{"compound": "Dy2Ru3Ga9", "space_group": "Cmcm", "method": "r2SCAN", "remark": "4f moments left out", "net magnetic moment μ [Bohr magnetons per atom]": 0.00}
{"compound": "ordered Cd0.25Zn0.75S", "space_group": "I-42m", "method": "HSE06's gap, shifted by Allen-Heine-Cardona theory (r2SCAN) and a learned potential's expansion (of a structure that only it relaxed)", "renormalized bandgap at 300 K with phonons from r²SCAN [eV]": 2.74}
{"compound": "In2GeTe", "space_group": "I-42d", "method": "Boltzmann equation in the hybrid HSE06", "relative weight of the Wigner coherence term in κ_lat at 300 K (BTE with the HSE06 hybrid functional) [%]": 1.70, "mean relative phonon linewidth at 300 K (BTE, HSE06) [%]": 0.98}
{"compound": "Sc2CrC3", "space_group": "Pbam", "system": "double counting: fixed, kelvin: 600, wavelength: 555", "method": "r2SCAN+DMFT at 600 K with a fixed double counting", "calculated paramagnetic-state gap in the dynamical mean-field theory calculation of optical properties [eV]": 0.0, "555 nm optical reflectivity within DMFT [%]": 40, "optical absorption coefficient α at λ = 555 nm (DMFT) [per μm]": 47.7, "conductivity spectral weight from 0 to 0.5 eV in DMFT, normalised to its band-theory value [%]": 100, "fraction of incident solar energy absorbed by the flat metal surface in DMFT [%]": 51, "light transmittance τv (metal film, thickness 10 nm, DMFT) [%]": 37}
{"compound": "LiNiAsO4", "space_group": "Imma", "method": "r2SCAN+U", "remark": "without scattering by spins", "a-axis lattice thermal conductivity κ_lat at 300 K (r2SCAN+U, phonon BTE) [W m⁻¹ K⁻¹]": 13.78, "lattice contribution to the thermal conductivity along b at 300 K (Peierls–Boltzmann equation, r2SCAN with a Hubbard U correction) [W m⁻¹ K⁻¹]": 8.90, "c-axis lattice thermal conductivity at 300 K from the Boltzmann transport equation with r2SCAN+U [W m⁻¹ K⁻¹]": 10.04, "r2SCAN+U Boltzmann-transport lattice thermal conductivity κl along the highest-κ direction at 300 K [W m⁻¹ K⁻¹]": 13.78, "average lattice thermal conductivity of the isotopically pure crystal at 300 K (BTE, r2SCAN+U) [W m⁻¹ K⁻¹]": 11.03}
{"compound": "Ag2CdSnSe2S2", "space_group": "C2", "method": "r2SCAN", "modulus of elasticity in shear [GPa]": 13, "Young modulus [GPa]": 36}
{"compound": "YSc3O6", "space_group": "P21/m", "method": "HSE06", "largest principal value of the lattice thermal conductivity tensor at 300 K (HSE06, phonon BTE) [W m⁻¹ K⁻¹]": 8.73}
{"compound": "LaAsO3", "space_group": "P21/m", "method": "r2SCAN", "density [g/cm^3]": 6.13, "energy above the convex hull of competing phases [meV atom⁻¹]": -37, "cohesive energy [eV/atom]": 5.71}
{"compound": "Zr2Te3(11-22) slab", "space_group": "P-31c", "method": "r2SCAN", "surface energy [J/m²]": 0.49}
{"compound": "ilmenite-type MnSnO3", "space_group": "R-3", "method": "r2SCAN with the gap of HSE06, with independent particles", "film extinction coefficient at 365 nm": 0.06, "n_film(365 nm)": 2.13}
{"compound": "InSbSe4", "space_group": "P2/m", "method": "r2SCAN+rVV10", "calculated band gap [eV]": 0.00}
{"compound": "HoPtGe2", "space_group": "Immm", "method": "r2SCAN", "modulus of elasticity in shear [GPa]": 57, "Young modulus [GPa]": 149}
{"compound": "TlCu2TaS4", "space_group": "Ama2", "method": "DD-r2SCANH with spin-orbit coupling", "DD-r²SCANH Eg(min. direct) − Eg(fundamental) [eV]": 0.02}
{"compound": "D019 Fe3Ge", "method": "r2SCAN+DMFT at 600 K with a fixed double counting, paramagnetic, with an assumed rate for phonons", "DMFT-calculated specific electrical resistance at 600 K [micro-ohm cm]": 107}
{"compound": "YScSb", "space_group": "P4/nmm", "method": "r2SCAN+rVV10", "V/N [A^3/atom]": 25.4}
{"compound": "Sc3HfO", "space_group": "P4/mmm", "method": "r2SCAN+rVV10", "V/N [A^3/atom]": 18.5}
{"compound": "Rb3CuSe2", "space_group": "R-3c", "system": "(11-20) surface", "method": "r2SCAN+rVV10", "surface energy [J/m²]": 0.27}
{"compound": "MnVO4", "space_group": "Cmcm", "method": "r2SCAN", "net magnetic moment μ [Bohr magnetons per atom]": 0.00}
{"compound": "Gd3InO6", "space_group": "R-3", "system": "temperature: 300, mass of: Gd, mass: 88.9", "method": "Boltzmann equation in r2SCAN, with Gd's mass set to 88.9", "remark": "without scattering by spins", "κl,avg (300 K, BTE, r2SCAN, mass of one element modified) [W m⁻¹ K⁻¹]": 10.74, "largest principal value of the r2SCAN BTE lattice thermal conductivity tensor at 300 K with the mass of one element artificially altered [W m⁻¹ K⁻¹]": 11.10, "r2SCAN BTE phonon thermal conductivity κph in the direction of poorest heat conduction at 300 K, with one element assigned a different mass [W m⁻¹ K⁻¹]": 10.01, "ratio of maximum to minimum directional lattice thermal conductivity at 300 K from the Boltzmann transport equation with r2SCAN and an altered atomic mass for one element": 1.11, "direction-averaged κL at 300 K without isotope scattering (r2SCAN phonon BTE, modified atomic mass for one element) [W m⁻¹ K⁻¹]": 10.77, "r2SCAN phonon thermal conductivity in the a direction at 300 K from Boltzmann transport theory with one element's mass artificially altered [W m⁻¹ K⁻¹]": 11.10}
{"compound": "Ag2SiP2", "space_group": "I-42d", "method": "r2SCAN", "density [g/cm^3]": 5.54, "energy above the convex hull of competing phases [meV atom⁻¹]": -14, "cohesive energy [eV/atom]": 3.55}
{"compound": "Cu2BeGeS4", "space_group": "I-4", "system": "bands: hse06, direction: fastest, kelvin: 300, field: 100, length: 50", "method": "ensemble Monte Carlo (on r2SCAN's valleys corrected by HSE06)", "Monte Carlo electron mobility along the field [cm2/V·s]": 180}
{"compound": "MgTi2N3", "space_group": "Immm", "method": "r2SCAN, from the optical spectrum", "Drude plasma frequency [eV]": 4.56}
{"compound": "Ti3W2O12", "space_group": "Pbcn", "method": "MPB, on r2SCAN with the gap of HSE06", "minimum center-to-center spacing of two waveguides at a wavelength of 633 nm [nm]": 1012}
{"compound": "Bi2In2Se5", "space_group": "P-3m1", "method": "r2SCAN+rVV10", "remark": "with spin-orbit coupling", "energy above the convex hull of competing phases [meV atom⁻¹]": 64}
{"compound": "Y4Mg3Ir2", "space_group": "P2/m", "system": "(001) surface", "method": "LDA", "work function [eV]": 3.40}
{"compound": "Sr3SiO", "space_group": "Pnma", "experimental value": "volume = 25.54 Å³/atom (diffraction)", "method": "HSE06", "V/N [A^3/atom]": 25.6}
{"compound": "rhombohedral As", "method": "r2SCAN+D4, with independent particles", "film extinction coefficient at 193 nm": 2.68, "n_film(193 nm)": 0.91}
{"compound": "Rb6MgCl8", "space_group": "Fm-3m", "method": "r2SCAN", "bulk modulus [GPa]": 17}
{"compound": "BiPO4", "space_group": "P21/m", "method": "the Bethe-Salpeter equation for an X-ray absorption spectrum (on r2SCAN's bands)", "remark": "at one of O's 3 sites", "BSE absorption cross-section at the first O K-edge peak [Mb]": 1.69}
{"compound": "Rh2CoAl(1 1 0) slab", "space_group": "Fm-3m", "method": "r2SCAN", "work function [eV]": 4.76}
{"compound": "CaNi6Si4", "space_group": "P-6m2", "method": "r2SCAN", "density [g/cm^3]": 6.11, "energy above the convex hull of competing phases [meV atom⁻¹]": 3, "cohesive energy [eV/atom]": 5.01, "electronic DOS g(EF) [per eV per atom]": 0.45}
{"compound": "MgHf3N4", "space_group": "C2/m", "method": "r2SCAN, intrinsic part, bands filled at 300 K", "spin Hall conductivity σSH from the r2SCAN meta-GGA [ħ/e S/cm]": -25, "unconventional spin Hall conductivity (r²SCAN, spin polarisation along the spin flow) [ħ/e S/cm]": 83}